First-principles data

Crystal	Symmetry	System	Functional	Result	lab value
Ta4Au	Fmmm	+0.8% biaxial strain in the (001) plane	r2SCAN meta-GGA	cell volume per atom 18.0 Å³/atom	-
Ta2FeBa3O9	P-3m1	-	r2SCAN+rVV10	cell volume per atom 13.6 Å³/atom	-
SnSe	P4/nmm	-	HSEsol	theoretical smallest direct gap 0.581 eV	SnSe (orthorhombic layered Pmcn, Pnma): smallest direct gap = 1.05 eV (300 K, polarised white-light reflection/transmission)
Cs2KRbMg2Cd2Sb4	Fmm2	-1.2% uniaxial strain along [100]	r2SCAN meta-GGA	electron effective mass m* 0.17 m0	-
GdCN2F	Cmcm	-	DFT (PBEsol)	theoretical energy gap 1.95 eV	-
Sc3S	Cmcm	-	DFT (PBEsol)	cell volume per atom 19.3 Å³/atom	-
Ga3ScC3	P63/mmc	-	DFT (PBEsol)	θD from elastic constants 674.5 K	-
AlPGeS	P3m1	-	PET-OMAD-S+D3(BJ) (machine-learned potential)	bulk modulus 53 GPa	-